DFT results

PET-OMat-S (machine-learned potential) predicts that Ag3In2 [P-3m1, no. 164] has a ΔE_f of -0.02 eV/atom.

DFT (r2SCAN) gives TiSnPt10P2 [I4/mmm, no. 139] a ΔE_f of -0.55 eV/atom.

MACE-MPA-0 (machine-learned potential) predicts that Ca2Ni2Al [Immm, no. 71] has a lowest zone-centre optic mode frequency (negative when imaginary) of 100.9 cm⁻¹.

HSE03 predicts that YGe2TaO8 [I-4m2, no. 119] (uniaxial [001] strain of +4.5%, laterally clamped) has a calculated E_g^dir of 4.525 eV.

hybrid DFT (HSE06) predicts that PdGeS [Pca2_1, no. 29] (+1.5% (010) biaxial strain) has an average volume per atom of 17.4 Å^3/atom.

r2SCAN+D3(BJ) gives C5H7N11O6 [P-1, no. 2] a lowest zone-centre optic mode frequency (negative when imaginary) of 36.31 cm⁻¹.

DFT-PBEsol gives Ru2Pt2PdMn2Ni [C2/m, no. 12] (constrained to the Fe2Pt2PdMn2Ni lattice) a density of electronic states g(E) within roughly 0.2 eV on either side of the Fermi level of 1.148 states/eV per atom, a degree of spin polarisation around E_F of 31.25 %, a Hill shear modulus of 134.1 GPa, an isotropic Young's modulus in the Voigt–Reuss–Hill (VRH) scheme of 343.6 GPa, a maximum local spin moment of 3.018 μ_B and a Hill-averaged Poisson ratio of 0.282.

r2SCAN+D3(BJ) gives C34H54S2 [P-1, no. 2] (remark: doubtful: the cell isn't fully relaxed) a CBM effective mass of 4.25 mₑ.

GLLB-SC predicts that CaSiCl6 [Fm-3m, no. 225] has a CBM effective mass of 0.54 mₑ.

hybrid DFT (HSE06) gives Co2Ni3Al3 [P4/mmm] a density of electronic states g(E) within roughly 0.2 eV on either side of the Fermi level of 0.397 states/eV per atom.

DFT-PBEsol predicts that PuPt2Si2 [P4/nmm, no. 129] (+1% (001) biaxial strain) (remark: not the ground state) has a cell length a of 4.221 Å, a c-axis lattice parameter of 9.669 Å, a density ρ of 13.31 g/cm^3, a mean distance to the closest neighbouring atom of 2.560 Å, a shortest center-to-vertex distance in the Pu coordination polyhedron of 3.162 Å and a maximum first-shell bond length around plutonium of 3.257 Å.

DFT-PBEsol predicts that Ba2SrAl2As4 [C2/m] (remark: doubtful: the gap is so narrow that the bands may be crossed or inverted) has a calculated E_gap of 0.07 eV.

WC predicts that HfNiGe2 [Pmn2_1, no. 31] (+3% (100) biaxial strain, out-of-plane dimension fixed) has a density of electronic states g(E) within roughly 0.2 eV on either side of the Fermi level of 0.465 states/eV per atom.

LAK predicts that ordered MoIn0.5Ga0.5O4 [Imm2, no. 44] (pressure: 2.5 GPa) has a calculated E_gap of 0.00 eV.

TASK predicts that Li3CrO3H3 [R3] (on the lattice of Li3MoO3H3) (remark: doubtful) has a CBM effective mass of 4.88 mₑ.

DFT-PBEsol predicts that In2GaScN4 [Amm2] has a calculated E_g^dir of 0.806 eV.

PBEsol+DMFT predicts that Pt2VS6 [C2/m, no. 12] (constrained to the Pt2TaS6 lattice) has a highest long-lived on-site d-electron moment in the paramagnetic (PM) phase of 1.141 μ_B, a largest equal-time local magnetic moment of any d shell of 1.944 μ_B and a quasiparticle mass renormalisation of 2.008.

r2SCAN+SOC gives Ti3Mo2Al [P4/mmm] a calculated E_gap of 0.00 eV.

hybrid DFT (HSE06) predicts that ordered Ga1.5Al0.5NP [Pm, no. 6] has a strong-absorption onset (α = 10 μm⁻¹) of 3.278 eV, a reflectance at 589 nm of 23.85 %, a refractive index at 589 nm of 2.909, an optical extinction coefficient at a wavelength of 589 nm of 0.029, a refractive index at 193 nm of 2.930 and an optical extinction coefficient at a wavelength of 193 nm of 2.627.

PET-OMat-S (machine-learned potential) predicts that SmAu2Ge2 [I4/mmm, no. 139] has a Hill shear modulus of 21.97 GPa, an isotropic Young's modulus in the Voigt–Reuss–Hill (VRH) scheme of 60.96 GPa, an elastic stiffness coefficient c11 of 117.2 GPa, an elastic stiffness coefficient c12 of 63.18 GPa, an elastic stiffness coefficient c13 of 81.40 GPa and an elastic stiffness coefficient c33 of 132.7 GPa.

DFT (r2SCAN) predicts that TiAl5TaCr2 [Cm, no. 8] has a density of electronic states g(E) within roughly 0.2 eV on either side of the Fermi level of 0.557 states/eV per atom.

DFT-PBEsol gives Cd3Be2Se4Te [R3m, no. 160] (uniaxial [0001] strain of +3%, laterally clamped) a ΔE vs. the undeformed cell of 7.751 meV atom⁻¹ and a stress along the uniaxial loading direction (positive for tension) of 3.293 GPa.

DFT (LDA) predicts that Ba4AsBr5 [Immm, no. 71] (remark: doubtful: it includes the strain energy of another functional's geometry) has a ΔE_f of -2.18 eV/atom.

hybrid DFT (HSE06) predicts that ScSi (scandium monosilicide) [Pnma, no. 62] has a bulk elastic modulus of 110 GPa.

GW (G₀W₀@HSE06) predicts that InAl3BAs5 [Cm, no. 8] has a calculated E_gap of 1.61 eV.

DFT-PBEsol predicts that RuPd2Si4 [R-3m] (on the lattice of RuNi2Si4) has a density of electronic states g(E) within roughly 0.2 eV on either side of the Fermi level of 0.336 states/eV per atom.

DFT (r2SCAN) predicts that NiSi (nickel monosilicide) [P4/mmm, no. 123] has an elastic Debye temperature θ_D of 315.9 K. Measurements on NiSi (Pnma) find a Debye temperature of 497 K (single crystal, calorimetric, T^3 term of the low-temperature specific heat).

r2SCAN+D4 gives C16H28CuN2O2 [C2/c, no. 15] (-2.25% (100) biaxial strain) a magnetic moment per atom of 0.02 μ_B/atom.

hybrid DFT (HSE06) gives Ba7Y3S2 [Cmmm] a calculated E_gap of 0.00 eV.

rVV10 gives Ti2VReS8 [Imm2, no. 44] a density of electronic states g(E) within roughly 0.4 eV on either side of the Fermi level of 0.319 states/eV per atom, a Hill shear modulus of 25.39 GPa, an isotropic Young's modulus in the Voigt–Reuss–Hill (VRH) scheme of 65.45 GPa and a Hill-averaged Poisson ratio of 0.289.

PET-OMat-S (machine-learned potential) predicts that Pt4Co2PdNi [Amm2] (remark: without LO-TO splitting) has a top zone-centre optical mode of 223 cm⁻¹.

PET-OMAD-S+D3(BJ) (machine-learned potential) predicts that ordered Mg0.4Cd0.4Zn0.2S [P1, no. 1] (P1-type order, 60% pairs of dissimilar atoms) has a polycrystalline shear wave velocity of 2.204 km s⁻¹ and an elastic Debye temperature θ_D of 264.1 K.